Relaxed structures from a DFT study of Mn on Ga's site in Ga2O3 (C2/m)

They can include metastable forms and reference structures, such as a clean host or a free molecule. Learned potentials proposed many of the starting structures, and made any amorphous part.

A periodic cell (Ga31MnO48, charge +2, net moment 4 μB), relaxed in HSE06 with forces of up to 0.17 eV/Å left:
80
Lattice="7.5168 1.5199 -5.6385 -6.1282 7.5993 -0.0024 4.7396 7.5993 5.6432" pbc="T T T"
O 3.44 6.099 -5.279
Ga 5.311 3.041 -4.599
Ga 5.317 6.062 -4.612
O 7.225 3.035 -4.278
O 1.1 7.606 -4.275
Ga 8.208 4.56 -3.98
Ga 2.087 6.082 -3.983
Ga 2.083 9.122 -3.956
O 5.015 7.688 -3.479
O 4.963 1.518 -3.433
O 4.966 4.569 -3.438
O 2.56 3.037 -2.202
O 2.565 6.084 -2.211
O 8.664 7.603 -2.212
O 2.557 9.122 -2.194
O 2.551 12.154 -2.209
Ga 5.422 4.557 -1.661
Ga -0.678 6.083 -1.666
Ga 5.434 7.612 -1.653
Ga -0.685 9.107 -1.666
Ga 5.431 10.62 -1.651
O 0.293 4.559 -1.364
O 6.411 6.086 -1.395
O 0.302 7.597 -1.363
O 6.431 9.116 -1.361
O 0.278 10.635 -1.366
O 6.415 12.145 -1.39
Ga 2.193 1.53 -1.051
Ga 2.204 4.565 -1.047
Ga 8.327 6.075 -1.041
Ga 2.208 7.598 -1.042
Ga 8.337 9.116 -1.03
Ga 2.192 10.639 -1.037
O 4.084 4.552 -0.359
O 4.093 7.598 -0.364
O 10.215 9.118 -0.355
O 4.088 10.634 -0.367
O 4.086 13.679 -0.358
O -2.029 6.14 -0.335
O -2.031 9.053 -0.332
O 2.051 3.017 0.37
O 2.03 6.084 0.366
O -4.032 7.597 0.413
O 8.161 7.595 0.362
O 2.026 9.109 0.369
O 8.167 10.646 0.358
O 2.032 12.155 0.357
Ga 3.921 6.074 1.044
Mn -2.191 7.597 0.998
Ga 3.921 9.119 1.041
Ga -2.203 10.653 1.035
Ga 3.922 12.159 1.039
Ga 3.921 15.197 1.039
O -0.304 4.557 1.361
O 5.831 6.078 1.37
O -0.348 7.597 1.358
O 5.837 9.121 1.368
O -0.309 10.64 1.371
O 5.838 12.162 1.364
Ga 0.685 6.069 1.652
Ga 6.823 7.598 1.665
Ga 0.681 9.127 1.652
Ga 6.83 10.642 1.663
Ga 0.694 12.157 1.657
O 3.574 4.55 2.213
O 3.587 7.596 2.209
O -2.503 9.025 2.162
O 3.587 10.637 2.204
O 3.581 13.679 2.21
O 1.15 9.105 3.424
O 1.168 12.156 3.435
O 1.143 15.197 3.45
Ga 4.039 7.595 3.989
Ga 4.047 10.637 3.981
Ga -2.09 12.154 3.987
O 5.032 9.112 4.287
O -1.099 13.676 4.291
Ga 0.814 10.631 4.591
Ga 0.805 13.665 4.584
O 2.7 10.644 5.272

A periodic cell (Ga31MnO48, charge -2, net moment 6 μB), relaxed in HSE06:
80
Lattice="7.5168 1.5199 -5.6385 -6.1282 7.5993 -0.0024 4.7396 7.5993 5.6432" pbc="T T T"
O 3.411 6.052 -5.288
Ga 5.323 3.028 -4.599
Ga 5.316 6.067 -4.588
O 7.23 3.043 -4.257
O 1.098 7.59 -4.259
Ga 8.229 4.559 -3.971
Ga 2.097 6.075 -3.976
Ga 2.096 9.116 -3.997
O 4.979 1.512 -3.444
O 4.971 4.526 -3.436
O 4.877 7.448 -3.369
O 2.527 3.047 -2.219
O 2.516 6.074 -2.195
O 8.701 7.586 -2.18
O 2.542 9.113 -2.211
O 2.54 12.166 -2.194
Ga 5.437 4.558 -1.667
Ga -0.714 6.069 -1.662
Ga 5.424 7.575 -1.658
Ga -0.709 9.133 -1.664
Ga 5.425 10.655 -1.665
O 0.292 4.556 -1.383
O 0.269 7.601 -1.367
O 6.409 9.116 -1.394
O 0.309 10.641 -1.383
O 6.429 12.163 -1.354
O 6.434 6.068 -1.343
Ga 8.329 9.119 -1.052
Ga 2.213 10.638 -1.054
Ga 2.208 1.517 -1.05
Ga 2.2 4.553 -1.047
Ga 8.337 6.076 -1.033
Ga 2.19 7.598 -1.046
O 4.099 4.582 -0.369
O -2.057 5.953 -0.409
O 10.231 9.112 -0.355
O -2.057 9.243 -0.416
O 4.102 13.672 -0.358
O 4.09 7.605 -0.349
O 4.098 10.641 -0.348
O 2.019 3.064 0.345
O 2.049 6.074 0.35
O -4.192 7.597 0.268
O 2.053 9.133 0.347
O 8.17 7.6 0.358
O 8.162 10.623 0.357
O 2.041 12.157 0.364
Ga 3.932 6.089 1.036
Ga 3.93 9.121 1.044
Ga -2.205 10.646 1.037
Ga 3.928 12.156 1.049
Ga 3.936 15.194 1.043
Mn -2.204 7.596 1.091
O -0.28 4.562 1.392
O 5.841 6.085 1.374
O -0.179 7.598 1.42
O 5.84 9.115 1.365
O -0.283 10.631 1.372
O 5.833 12.158 1.375
Ga 0.74 6.07 1.677
Ga 6.838 7.6 1.663
Ga 0.739 9.127 1.674
Ga 6.825 10.64 1.655
Ga 0.694 12.157 1.656
O 3.585 4.585 2.192
O 3.58 7.605 2.204
O 3.579 10.639 2.206
O 3.585 13.677 2.198
O -2.642 9.266 2.262
O 1.142 12.147 3.426
O 1.186 15.197 3.422
O 1.182 9.131 3.456
Ga 4.051 7.596 3.979
Ga 4.036 10.64 3.983
Ga -2.087 12.151 3.962
O 5.03 9.124 4.242
O -1.098 13.668 4.243
Ga 0.817 10.644 4.604
Ga 0.82 13.677 4.595
O 2.709 10.614 5.291

A periodic cell (Ga31MnO48, charge +4), relaxed in DD-RSH-CAM with forces of up to 0.15 eV/Å left:
80
Lattice="7.5168 1.5199 -5.6385 -6.1282 7.5993 -0.0024 4.7396 7.5993 5.6432" pbc="T T T"
O 3.467 6.106 -5.27
Ga 5.346 6.012 -4.702
Ga 5.308 3.031 -4.618
O 7.244 3.034 -4.321
O 1.125 7.615 -4.343
Ga 8.21 4.566 -3.984
Ga 2.094 6.077 -3.999
Ga 2.093 9.131 -3.955
O 5.012 4.572 -3.474
O 5.053 7.801 -3.451
O 5.02 1.513 -3.435
O 2.532 3.037 -2.209
O 2.53 6.103 -2.224
O 8.599 7.614 -2.225
O 2.516 9.132 -2.193
O 2.51 12.157 -2.209
Ga 5.423 4.563 -1.686
Ga -0.664 6.083 -1.646
Ga 5.44 7.616 -1.573
Ga -0.681 9.111 -1.645
Ga 5.433 10.612 -1.582
O 0.3 4.557 -1.351
O 6.393 6.091 -1.405
O 0.297 7.601 -1.353
O 0.262 10.644 -1.359
O 6.401 12.141 -1.38
O 6.426 9.117 -1.327
Ga 2.203 4.582 -1.07
Ga 2.225 1.542 -1.043
Ga 8.307 6.074 -1.042
Ga 2.193 7.608 -1.038
Ga 8.334 9.106 -1.025
Ga 2.167 10.652 -1.03
O 4.068 4.572 -0.392
O 4.062 7.61 -0.354
O 10.208 9.11 -0.364
O 4.058 10.632 -0.361
O 4.071 13.68 -0.372
O -2.021 6.124 -0.31
O -2.03 9.061 -0.304
O 2.071 3.007 0.389
O 2.031 6.095 0.372
O 8.163 7.594 0.371
O 2.018 9.105 0.383
O 8.175 10.645 0.355
O 2.029 12.158 0.371
O -3.944 7.593 0.458
Ga 3.92 6.085 1.048
Ga 3.91 9.118 1.05
Ga -2.188 10.699 0.959
Ga 3.91 12.159 1.032
Ga 3.91 15.195 1.018
Mn -2.18 7.59 1.113
O -0.428 7.595 1.275
O 5.844 12.164 1.332
O -0.313 4.562 1.356
O 5.826 6.085 1.362
O 5.836 9.121 1.364
O -0.332 10.636 1.378
Ga 0.695 6.049 1.639
Ga 0.675 9.148 1.636
Ga 6.826 10.638 1.649
Ga 0.668 12.163 1.644
Ga 6.812 7.596 1.666
O 3.604 4.546 2.201
O 3.622 7.597 2.228
O -2.467 8.917 2.192
O 3.628 10.639 2.206
O 3.639 13.687 2.211
O 1.081 9.082 3.406
O 1.122 12.146 3.431
O 1.111 15.189 3.466
Ga 4.051 7.593 4.005
Ga 4.081 10.629 3.977
Ga -2.1 12.147 3.98
O 5.052 9.1 4.331
O -1.092 13.665 4.339
Ga 0.81 10.607 4.573
Ga 0.838 13.647 4.595
O 2.697 10.623 5.23

A periodic cell (Ga31MnO48, charge +4, net moment 2 μB), relaxed in DD-RSH-CAM with forces of up to 0.19 eV/Å left:
80
Lattice="7.5168 1.5199 -5.6385 -6.1282 7.5993 -0.0024 4.7396 7.5993 5.6432" pbc="T T T"
O 3.519 6.143 -5.256
Ga 5.405 5.933 -4.735
Ga 5.332 3.004 -4.593
O 1.162 7.611 -4.498
O 7.233 3.045 -4.299
Ga 8.217 4.56 -3.977
Ga 2.19 6.178 -3.985
Ga 2.064 9.146 -3.974
O 5.008 4.553 -3.477
O 5.006 1.488 -3.445
O 5.101 7.762 -3.404
O 2.537 3.035 -2.198
O 2.53 6.106 -2.221
O 8.616 7.598 -2.205
O 2.523 9.097 -2.218
O 2.513 12.158 -2.203
Ga 5.409 4.546 -1.69
Ga -0.621 6.086 -1.673
Ga -0.664 9.106 -1.683
Ga 5.312 13.578 -1.652
Ga 5.411 10.608 -1.65
O 0.335 4.561 -1.401
O 6.385 6.07 -1.393
O 0.312 7.606 -1.376
Ga 5.486 7.612 -1.425
O 6.424 9.133 -1.35
O 0.259 10.634 -1.371
O 6.357 12.14 -1.207
Ga 8.284 6.077 -1.056
Ga 8.327 9.109 -1.051
Ga 2.165 10.63 -1.061
Ga 2.165 1.539 -1.049
Ga 2.22 4.574 -1.037
Ga 2.19 7.619 -1.015
O 4.075 4.554 -0.37
O 10.184 9.106 -0.358
O 4.055 10.648 -0.38
O 4.033 13.655 -0.351
O -1.966 6.132 -0.32
O 4.058 7.61 -0.32
O -2.03 9.03 -0.342
O 2.063 3.006 0.372
O 2.036 6.085 0.367
O 8.139 7.58 0.382
O 2.025 9.121 0.371
O 8.202 10.656 0.353
O 1.965 12.156 0.363
O -3.984 7.572 0.455
Mn -2.165 7.686 0.955
Ga -2.202 10.683 1.013
Ga 3.769 12.153 1.003
Ga 3.894 15.179 1.03
Ga 3.896 6.092 1.067
Ga 3.916 9.136 1.055
O 5.917 12.16 1.302
O -0.295 4.569 1.361
O 5.789 6.088 1.417
O -0.353 7.597 1.36
O 5.851 9.104 1.372
O -0.334 10.629 1.39
Ga 0.676 9.129 1.642
Ga 0.699 6.08 1.655
Ga 6.812 7.575 1.695
Ga 6.939 10.523 1.67
Ga 0.623 12.156 1.653
O -2.468 9.058 2.147
O 3.606 4.557 2.225
O 3.593 7.608 2.219
O 3.658 10.666 2.181
O 3.691 13.658 2.195
O 1.097 9.106 3.418
O 1.047 12.168 3.451
O 1.076 15.174 3.494
Ga 4.092 10.653 3.95
Ga 3.942 7.691 3.977
O 5.022 9.114 4.29
O -1.159 13.671 4.374
Ga 0.813 10.605 4.552
Ga 0.946 13.66 4.622
O 2.711 10.636 5.202

A periodic cell (Ga31MnO48, charge +2), relaxed in DD-RSH-CAM with forces of up to 0.19 eV/Å left:
80
Lattice="7.5168 1.5199 -5.6385 -6.1282 7.5993 -0.0024 4.7396 7.5993 5.6432" pbc="T T T"
O 3.462 6.115 -5.273
Ga 5.332 6.003 -4.712
Ga 5.315 3.013 -4.61
O 7.237 3.032 -4.297
O 1.121 7.612 -4.302
Ga 8.196 4.555 -3.988
Ga 2.079 6.084 -4.002
Ga 2.074 9.123 -3.955
O 5.007 4.57 -3.481
O 5.05 7.803 -3.459
O 5 1.512 -3.439
O 2.529 3.048 -2.209
O 2.529 6.106 -2.224
O 8.589 7.613 -2.237
O 2.514 9.138 -2.193
O 2.5 12.163 -2.215
Ga 5.422 4.565 -1.699
Ga -0.677 6.089 -1.664
Ga -0.692 9.112 -1.665
Ga 5.446 7.621 -1.58
Ga 5.439 10.618 -1.586
O 0.291 4.565 -1.355
O 6.392 6.091 -1.42
O 0.292 7.605 -1.358
O 0.256 10.645 -1.363
O 6.398 12.145 -1.415
O 6.428 9.12 -1.349
Ga 2.204 1.543 -1.07
Ga 2.201 4.59 -1.087
Ga 8.318 6.081 -1.049
Ga 2.195 7.615 -1.049
Ga 8.342 9.106 -1.038
Ga 2.176 10.658 -1.04
O 4.069 4.57 -0.401
O 4.064 7.611 -0.368
O 10.209 9.115 -0.38
O 4.062 10.633 -0.371
O 4.074 13.682 -0.383
O -2.028 6.128 -0.32
O -2.034 9.063 -0.315
O 8.177 10.65 0.346
O 2.064 3.006 0.387
O 2.026 6.096 0.366
O 8.167 7.591 0.362
O 2.016 9.107 0.376
O 2.028 12.153 0.361
O -3.953 7.597 0.458
Ga -2.197 10.706 0.955
Ga 3.926 12.166 1.045
Ga 3.932 15.193 1.034
Ga 3.923 6.099 1.058
Mn -2.194 7.59 1.094
Ga 3.924 9.124 1.065
O -0.32 4.559 1.347
O -0.428 7.595 1.262
O 5.852 12.162 1.342
O 5.837 6.086 1.351
O 5.848 9.122 1.367
O -0.332 10.638 1.363
Ga 0.688 6.048 1.63
Ga 0.674 9.145 1.627
Ga 6.828 10.643 1.646
Ga 0.676 12.164 1.643
Ga 6.824 7.602 1.669
O 3.607 4.55 2.185
O 3.625 7.604 2.21
O -2.466 8.92 2.18
O 3.626 10.644 2.196
O 3.625 13.682 2.205
O 1.073 9.082 3.393
O 1.121 12.139 3.424
O 1.11 15.191 3.466
Ga 4.061 7.596 3.987
Ga 4.076 10.633 3.962
Ga -2.094 12.159 3.969
O 5.046 9.112 4.294
O -1.095 13.67 4.278
Ga 0.802 10.603 4.555
Ga 0.806 13.644 4.565
O 2.694 10.63 5.219

A periodic cell (Ga31MnO48, charge +2, net moment 2 μB), relaxed in DD-RSH-CAM with forces of up to 0.16 eV/Å left:
80
Lattice="7.5168 1.5199 -5.6385 -6.1282 7.5993 -0.0024 4.7396 7.5993 5.6432" pbc="T T T"
O 3.469 6.129 -5.254
Ga 5.35 5.948 -4.752
Ga 5.306 3 -4.609
O 7.222 3.039 -4.295
O 1.101 7.604 -4.286
Ga 8.197 4.561 -3.994
Ga 2.076 6.082 -3.99
Ga 2.047 9.127 -3.957
O 5.007 4.555 -3.482
O 4.985 1.499 -3.446
O 5.081 7.767 -3.4
O 2.518 3.048 -2.217
O 2.537 6.103 -2.214
O 8.612 7.596 -2.218
O 2.527 9.11 -2.2
O 2.506 12.151 -2.223
Ga 5.415 4.548 -1.697
Ga -0.681 6.082 -1.68
Ga -0.664 9.103 -1.696
Ga 5.422 10.629 -1.674
O 0.285 4.565 -1.356
O 6.408 6.066 -1.409
O 0.285 7.592 -1.354
Ga 5.504 7.608 -1.419
O 6.43 9.137 -1.373
O 0.268 10.632 -1.383
O 6.398 12.146 -1.405
Ga 2.161 1.557 -1.08
Ga 2.204 4.582 -1.067
Ga 8.338 6.067 -1.052
Ga 8.347 9.113 -1.051
Ga 2.186 7.603 -1.034
Ga 2.19 10.642 -1.043
O 4.076 4.549 -0.387
O -2.035 9.036 -0.353
O 10.206 9.115 -0.371
O 4.08 10.626 -0.396
O 4.08 13.676 -0.377
O -2.03 6.141 -0.323
O 4.066 7.599 -0.326
O 8.178 10.652 0.344
O 2.053 3.018 0.364
O 2.031 6.086 0.369
O 8.156 7.59 0.362
O 2.022 9.107 0.365
O 2.04 12.153 0.351
O -4.012 7.595 0.457
Mn -2.196 7.681 0.928
Ga -2.201 10.702 1.023
Ga 3.935 12.161 1.023
Ga 3.922 15.181 1.028
Ga 3.914 6.092 1.082
Ga 3.916 9.125 1.063
O -0.306 10.648 1.346
O 5.852 12.163 1.349
O -0.329 4.573 1.364
O 5.841 6.093 1.353
O -0.368 7.595 1.352
O 5.847 9.11 1.36
Ga 0.685 6.077 1.644
Ga 0.667 9.129 1.634
Ga 6.823 10.637 1.632
Ga 0.688 12.166 1.638
Ga 6.835 7.601 1.69
O -2.469 9.065 2.122
O 3.601 4.568 2.208
O 3.603 7.607 2.218
O 3.623 10.647 2.178
O 3.61 13.673 2.198
O 1.105 9.097 3.402
O 1.113 12.155 3.431
O 1.11 15.199 3.48
Ga 4.071 10.64 3.939
Ga 4.041 7.597 3.987
Ga -2.084 12.161 3.983
O 5.022 9.116 4.283
O -1.105 13.681 4.29
Ga 0.789 10.603 4.539
Ga 0.786 13.653 4.58
O 2.694 10.631 5.205

A periodic cell (Ga31MnO48, charge +1, net moment 3 μB), relaxed in DD-RSH-CAM with forces of up to 0.14 eV/Å left:
80
Lattice="7.5168 1.5199 -5.6385 -6.1282 7.5993 -0.0024 4.7396 7.5993 5.6432" pbc="T T T"
O 3.448 6.104 -5.276
Ga 5.319 3.035 -4.612
Ga 5.326 6.058 -4.624
O 7.232 3.035 -4.285
O 1.108 7.606 -4.283
Ga 8.202 4.558 -3.988
Ga 2.08 6.083 -3.991
Ga 2.073 9.121 -3.964
O 5.005 4.568 -3.454
O 5.048 7.688 -3.493
O 5 1.517 -3.446
O 2.518 3.041 -2.201
O 2.519 6.088 -2.211
O 8.62 7.602 -2.214
O 2.511 9.124 -2.195
O 2.505 12.157 -2.212
Ga 5.426 4.562 -1.672
Ga -0.676 6.085 -1.68
Ga 5.438 7.615 -1.659
Ga -0.682 9.112 -1.679
Ga 5.435 10.625 -1.657
O 0.281 4.562 -1.368
O 6.397 6.088 -1.403
O 0.289 7.6 -1.368
O 6.416 9.121 -1.369
O 0.267 10.638 -1.37
O 6.402 12.15 -1.398
Ga 2.174 1.534 -1.06
Ga 2.194 4.569 -1.051
Ga 8.314 6.08 -1.046
Ga 2.198 7.602 -1.04
Ga 8.323 9.115 -1.04
Ga 2.184 10.645 -1.04
O 4.078 4.552 -0.377
O -2.036 6.147 -0.351
O 4.085 7.601 -0.384
O 10.205 9.12 -0.376
O 4.08 10.636 -0.384
O 4.076 13.68 -0.377
O -2.038 9.052 -0.347
O 2.058 3.016 0.373
O 2.034 6.082 0.367
O -4.023 7.599 0.419
O 8.166 7.597 0.366
O 2.032 9.114 0.37
O 8.172 10.647 0.36
O 2.038 12.156 0.36
Ga 3.933 6.082 1.038
Mn -2.189 7.599 0.981
Ga 3.934 9.12 1.037
Ga -2.193 10.662 1.024
Ga 3.935 12.161 1.03
Ga 3.931 15.198 1.027
O -0.294 4.559 1.346
O -0.346 7.597 1.34
O 5.843 6.079 1.361
O 5.847 9.122 1.368
O -0.298 10.637 1.358
O 5.85 12.162 1.356
Ga 0.683 6.074 1.649
Ga 0.682 9.122 1.649
Ga 0.69 12.159 1.649
Ga 6.819 7.6 1.661
Ga 6.825 10.642 1.655
O -2.468 9.03 2.148
O 3.612 4.553 2.196
O 3.622 7.598 2.192
O 3.621 10.641 2.189
O 3.617 13.681 2.195
O 1.105 9.11 3.423
O 1.124 12.157 3.434
O 1.103 15.198 3.455
Ga 4.037 7.599 3.973
Ga 4.046 10.64 3.967
Ga -2.092 12.158 3.976
O 5.016 9.117 4.281
O -1.113 13.679 4.277
Ga 0.8 10.629 4.585
Ga 0.785 13.663 4.578
O 2.691 10.65 5.255

A periodic cell (Ga31MnO48, net moment 4 μB), relaxed in DD-RSH-CAM with forces of up to 0.11 eV/Å left:
80
Lattice="7.5168 1.5199 -5.6385 -6.1282 7.5993 -0.0024 4.7396 7.5993 5.6432" pbc="T T T"
O 3.434 6.062 -5.275
Ga 5.334 3.027 -4.611
Ga 5.323 6.055 -4.602
O 7.252 3.029 -4.278
O 1.122 7.604 -4.277
Ga 8.22 4.553 -3.978
Ga 2.09 6.079 -3.981
Ga 2.1 9.116 -3.966
O 5.019 1.511 -3.453
O 5.014 4.533 -3.445
O 4.991 7.528 -3.418
O 2.505 3.055 -2.214
O 2.493 6.086 -2.195
O 8.616 7.601 -2.201
O 2.511 9.118 -2.186
O 2.509 12.16 -2.198
Ga 5.434 4.558 -1.664
Ga -0.69 6.071 -1.674
Ga 5.427 7.582 -1.652
Ga -0.691 9.13 -1.676
Ga 5.427 10.648 -1.658
O 0.287 4.556 -1.371
O 0.268 7.601 -1.355
O 6.392 9.116 -1.369
O 0.291 10.643 -1.374
O 6.414 12.16 -1.358
O 6.413 6.07 -1.349
Ga 2.211 1.542 -1.056
Ga 2.191 4.566 -1.041
Ga 8.322 6.078 -1.037
Ga 2.184 7.601 -1.029
Ga 8.309 9.115 -1.038
Ga 2.193 10.643 -1.034
O 4.079 4.581 -0.375
O -2.047 6.017 -0.404
O 4.076 7.599 -0.36
O 10.215 9.112 -0.377
O -2.049 9.184 -0.411
O 4.081 10.637 -0.362
O 4.088 13.684 -0.379
O 2.043 3.053 0.364
O 2.026 6.093 0.38
O -4.021 7.596 0.414
O 8.174 7.599 0.372
O 2.029 9.114 0.382
O 8.172 10.628 0.365
O 2.05 12.158 0.373
Ga 3.934 6.091 1.041
Mn -2.203 7.594 1.027
Ga 3.934 9.118 1.043
Ga -2.197 10.659 1.032
Ga 3.939 12.156 1.039
Ga 3.947 15.196 1.027
O -0.282 4.547 1.362
O 5.849 6.084 1.376
O -0.343 7.597 1.383
O 5.849 9.117 1.372
O -0.287 10.642 1.352
O 5.847 12.162 1.362
Ga 0.691 12.159 1.65
Ga 0.672 6.075 1.661
Ga 6.828 7.601 1.667
Ga 0.672 9.118 1.658
Ga 6.821 10.642 1.651
O 3.626 4.581 2.2
O 3.628 7.605 2.209
O -2.523 9.175 2.21
O 3.629 10.635 2.205
O 3.629 13.68 2.19
O 1.101 9.108 3.433
O 1.115 12.139 3.428
O 1.124 15.196 3.453
Ga 4.06 7.597 3.986
Ga 4.057 10.633 3.985
Ga -2.071 12.161 3.977
O 5.039 9.115 4.285
O -1.09 13.679 4.285
Ga 0.805 10.627 4.599
Ga 0.821 13.652 4.588
O 2.699 10.614 5.265

A periodic cell (Ga31MnO48, charge -1, net moment 5 μB), relaxed in DD-RSH-CAM:
80
Lattice="7.5168 1.5199 -5.6385 -6.1282 7.5993 -0.0024 4.7396 7.5993 5.6432" pbc="T T T"
O 3.416 6.049 -5.273
Ga 5.332 3.028 -4.607
Ga 5.326 6.066 -4.597
O 7.238 3.045 -4.266
O 1.105 7.587 -4.269
Ga 8.224 4.558 -3.973
Ga 2.089 6.075 -3.976
Ga 2.082 9.115 -4
O 5.021 1.511 -3.45
O 5.013 4.526 -3.441
O 4.922 7.439 -3.367
O 2.484 3.048 -2.214
O 2.477 6.076 -2.191
O 8.659 7.586 -2.173
O 2.5 9.113 -2.209
O 2.502 12.163 -2.19
Ga 5.445 4.558 -1.666
Ga -0.707 6.067 -1.662
Ga 5.431 7.571 -1.652
Ga -0.701 9.136 -1.665
Ga 5.433 10.659 -1.659
O 0.283 4.555 -1.374
O 0.259 7.601 -1.36
O 6.399 9.115 -1.383
O 0.301 10.642 -1.374
O 6.428 6.066 -1.331
O 6.421 12.166 -1.34
Ga 2.195 1.517 -1.041
Ga 2.19 4.554 -1.039
Ga 8.328 6.073 -1.025
Ga 2.18 7.599 -1.038
Ga 8.317 9.119 -1.043
Ga 2.203 10.636 -1.045
O 4.092 4.584 -0.384
O -2.067 5.942 -0.433
O 4.081 7.604 -0.361
O 10.222 9.111 -0.37
O -2.066 9.254 -0.44
O 4.089 10.641 -0.36
O 4.093 13.672 -0.373
O -4.198 7.596 0.277
O 2.026 3.067 0.357
O 2.06 6.076 0.363
O 8.178 7.599 0.373
O 2.062 9.134 0.361
O 8.169 10.622 0.373
O 2.05 12.158 0.38
Ga 3.943 6.09 1.028
Ga 3.941 9.12 1.035
Ga -2.195 10.648 1.028
Ga 3.938 12.156 1.04
Ga 3.945 15.193 1.035
Mn -2.19 7.596 1.07
O -0.268 4.56 1.382
O 5.852 6.085 1.364
O -0.154 7.599 1.418
O 5.848 9.116 1.356
O -0.271 10.633 1.362
O 5.842 12.157 1.368
Ga 0.737 6.067 1.677
Ga 6.83 7.601 1.659
Ga 0.736 9.13 1.675
Ga 6.818 10.639 1.655
Ga 0.688 12.158 1.656
O 3.63 4.588 2.188
O 3.623 7.606 2.2
O 3.622 10.638 2.201
O 3.626 13.676 2.192
O -2.597 9.275 2.264
O 1.098 12.147 3.431
O 1.14 15.197 3.423
O 1.139 9.131 3.463
Ga 4.057 7.596 3.981
Ga 4.043 10.64 3.984
Ga -2.079 12.152 3.964
O 5.018 9.124 4.252
O -1.109 13.669 4.253
Ga 0.806 10.645 4.613
Ga 0.808 13.678 4.603
O 2.7 10.611 5.276

A periodic cell (Ga31MnO48, charge -2), relaxed in DD-RSH-CAM:
80
Lattice="7.5168 1.5199 -5.6385 -6.1282 7.5993 -0.0024 4.7396 7.5993 5.6432" pbc="T T T"
O 3.435 6.073 -5.265
Ga 5.332 3.041 -4.592
Ga 5.325 6.087 -4.588
O 7.249 3.033 -4.265
O 1.119 7.606 -4.267
Ga 8.219 4.56 -3.965
Ga 2.092 6.079 -3.968
Ga 2.11 9.119 -3.96
O 5.014 1.523 -3.43
O 5.018 4.56 -3.432
O 5.02 7.615 -3.445
O 2.515 3.044 -2.189
O 2.511 6.081 -2.184
O 8.635 7.606 -2.191
O 2.514 9.12 -2.178
O 2.514 12.161 -2.187
Ga -0.695 6.079 -1.65
Ga 5.43 7.608 -1.661
Ga -0.694 9.121 -1.65
Ga 5.433 10.634 -1.661
Ga 5.432 4.565 -1.648
O 0.286 4.559 -1.355
O 6.413 6.087 -1.359
O 0.285 7.6 -1.352
O 0.286 10.642 -1.355
O 6.415 12.156 -1.357
O 6.416 9.12 -1.35
Ga 2.21 1.526 -1.033
Ga 2.196 4.561 -1.025
Ga 8.326 6.084 -1.029
Ga 2.197 7.599 -1.024
Ga 8.325 9.12 -1.023
Ga 2.198 10.642 -1.025
O 4.085 4.567 -0.353
O 4.088 7.6 -0.358
O -2.04 9.132 -0.35
O 10.22 9.12 -0.353
O 4.088 10.636 -0.359
O 4.091 13.682 -0.356
O -2.036 6.068 -0.348
O 2.043 3.045 0.376
O 2.032 6.088 0.385
O -4.04 7.602 0.389
O 8.176 7.601 0.379
O 2.034 9.114 0.385
O 8.175 10.637 0.378
O 2.046 12.161 0.376
Mn -2.195 7.6 0.998
Ga 3.934 9.118 1.049
Ga 3.936 12.159 1.049
Ga 3.933 6.079 1.051
Ga -2.197 10.633 1.054
Ga 3.941 15.202 1.052
O -0.283 4.557 1.376
O 5.846 6.081 1.381
O -0.326 7.602 1.37
O 5.846 9.118 1.381
O -0.286 10.644 1.374
O 5.846 12.16 1.378
Ga 0.68 6.085 1.672
Ga 6.832 7.6 1.676
Ga 0.681 9.119 1.672
Ga 6.83 10.639 1.672
Ga 0.702 12.16 1.671
O 3.62 4.56 2.211
O 3.621 7.599 2.209
O -2.5 9.106 2.196
O 3.624 10.637 2.209
O 3.626 13.682 2.211
O 1.118 9.114 3.448
O 1.13 12.156 3.452
O 1.136 15.2 3.457
Ga 4.047 7.599 3.99
Ga 4.05 10.633 3.991
Ga -2.079 12.161 3.99
O 5.039 9.114 4.291
O -1.09 13.682 4.288
Ga 0.81 10.636 4.612
Ga 0.82 13.673 4.608
O 2.704 10.632 5.285

A periodic cell (Ga31MnO48, charge +4, net moment 2 μB), relaxed in DD-RSH-CAM with forces of up to 0.11 eV/Å left:
80
Lattice="7.5168 1.5199 -5.6385 -6.1282 7.5993 -0.0024 4.7396 7.5993 5.6432" pbc="T T T"
O 3.454 6.085 -5.273
Ga 5.199 3.043 -4.615
Ga 5.318 6.038 -4.634
O 7.304 3.033 -4.329
O 1.145 7.596 -4.301
Ga 2.096 6.062 -3.984
Ga 2.195 9.017 -3.937
O 5.042 1.529 -3.459
O 5.04 7.681 -3.475
O 5.042 4.551 -3.437
O 2.487 3.019 -2.22
O 2.533 6.093 -2.203
O 8.549 7.615 -2.204
O 2.518 9.131 -2.178
O 2.501 12.156 -2.197
Ga -0.673 6.078 -1.675
Ga 5.305 7.504 -1.67
Ga -0.678 9.103 -1.679
Ga 5.321 10.725 -1.685
Ga 5.424 4.537 -1.647
O 0.28 7.596 -1.353
O 0.288 10.628 -1.399
O 6.389 12.157 -1.402
O 0.276 4.556 -1.346
O 6.34 9.108 -1.309
O 6.358 6.079 -1.22
Ga 2.183 4.565 -1.085
Ga 2.2 1.547 -1.041
Ga 8.336 6.088 -1.032
Ga 2.155 7.599 -1.033
Ga 8.453 9.109 -1.027
Ga 2.176 10.637 -1.011
O 4.064 4.566 -0.368
O 4.037 7.575 -0.355
O 10.256 9.134 -0.36
O 4.059 10.63 -0.371
O 4.084 13.698 -0.38
O -2.031 6.151 -0.337
O -2.031 9.045 -0.344
O 2.085 3.028 0.375
O 1.973 6.083 0.378
O -4.002 7.597 0.412
O 8.205 7.623 0.356
O 2.023 9.103 0.389
O 8.134 10.62 0.351
O 2.061 12.163 0.363
Ga 3.778 6.078 1.029
Mn -2.186 7.602 0.971
Ga 3.905 9.114 1.046
Ga -2.167 10.677 1.014
Ga 3.981 15.187 1.041
Ga 3.946 12.17 1.057
O 5.873 9.113 1.195
O 5.9 6.08 1.323
O -0.281 10.639 1.344
O 5.839 12.171 1.346
O -0.313 4.548 1.377
O -0.379 7.605 1.387
Ga 6.781 10.656 1.646
Ga 0.796 3.141 1.671
Ga 0.623 6.083 1.653
Ga 6.938 7.702 1.67
Ga 0.668 9.107 1.653
Ga 0.803 12.057 1.682
O -2.48 9.037 2.148
O 3.635 4.572 2.195
O 3.702 7.591 2.211
O 3.654 10.619 2.211
O 3.611 13.69 2.201
O 1.056 9.084 3.436
O 1.146 12.149 3.446
O 1.074 15.211 3.451
Ga 4.094 7.603 3.997
Ga 4.039 10.64 3.999
Ga -2.082 12.183 3.985
O -1.061 13.678 4.238
O 5.008 9.128 4.475
Ga 0.778 10.619 4.591
Ga 0.813 13.651 4.594
O 2.673 10.615 5.275
